First-principles data

compound; symmetry; case; functional; remark; result; measured
TaMoN2; P63/mmc; (10-10)-plane biaxial strain: +1.5%; DFT (r2SCAN); -; "c 11.65 angstrom; density 11.86 g/cc; ⟨d_NN⟩ 2.203 angstrom; smallest first-neighbour distance of molybdenum 2.234 angstrom; longest Mo–X distance (X = first-shell neighbor) 2.246 angstrom; lattice strain Δd/d_0 of the (10-10) planes -0.818 %"; -
PI3; R-3; -1.5% axial strain in the [1-100] direction; r2SCAN+D3(BJ); -; "c 21.76 angstrom; density 4.348 g/cc; ⟨d_NN⟩ 2.488 angstrom; smallest first-neighbour distance of phosphorus 2.487 angstrom; longest P–X distance (X = first-shell neighbor) 2.491 angstrom"; unstrained PI3 (hexagonal, P63): density 4.18 g/cm³ (X-ray density)
Ta2NbN3; P-6; -0.5% biaxial strain in the (10-10) plane; DFT-PBEsol; -; "c 2.881 angstrom; density 12.30 g/cc; ⟨d_NN⟩ 2.070 angstrom; smallest first-neighbour distance of nitrogen 2.028 angstrom; longest N–X distance (X = first-shell neighbor) 2.161 angstrom; lattice strain Δd/d_0 of the (10-10) planes 0.373 %"; -
Cu4GaVO8; I-4m2; -; DFT-PBEsol; doubtful; c 9.904 angstrom; -
Ga6PAs5; P3m1; +1.2% biaxial strain in the (10-10) plane; DFT (r2SCAN); -; "c 19.87 angstrom; density 5.019 g/cc; ⟨d_NN⟩ 2.434 angstrom; smallest first-neighbour distance of arsenic 2.445 angstrom; longest As–X distance (X = first-shell neighbor) 2.486 angstrom; lattice strain Δd/d_0 of the (10-10) planes -0.602 %"; -
Sr2HfTiO6; I4/m; (110)-plane biaxial strain: +1.6%; DFT-PBEsol; -; "c 8.171 angstrom; density 6.403 g/cc; ⟨d_NN⟩ 2.110 angstrom; smallest first-neighbour distance of hafnium 2.049 angstrom; longest Hf–X distance (X = first-shell neighbor) 2.084 angstrom; lattice strain Δd/d_0 of the (110) planes -0.875 %"; -
SnPbGe2; P-4m2; +0.75% axial strain in the [100] direction; DFT-PBE; -; "c 6.312 angstrom; density 6.149 g/cc; ⟨d_NN⟩ 2.728 angstrom; smallest first-neighbour distance of tin 2.712 angstrom; longest Sn–X distance (X = first-shell neighbor) 2.718 angstrom; average lateral strain -0.194 %"; -
LiAsF6; R-3; -2% axial strain in the [11-20] direction; DFT-PBEsol; -; "c 13.27 angstrom; density 3.375 g/cc; ⟨d_NN⟩ 1.803 angstrom; smallest first-neighbour distance of arsenic 1.770 angstrom; longest As–X distance (X = first-shell neighbor) 1.771 angstrom; average lateral strain 0.167 %"; unstrained LiAsF6 (R-3): a = 5.016, c = 13.028 Å (powder XRD)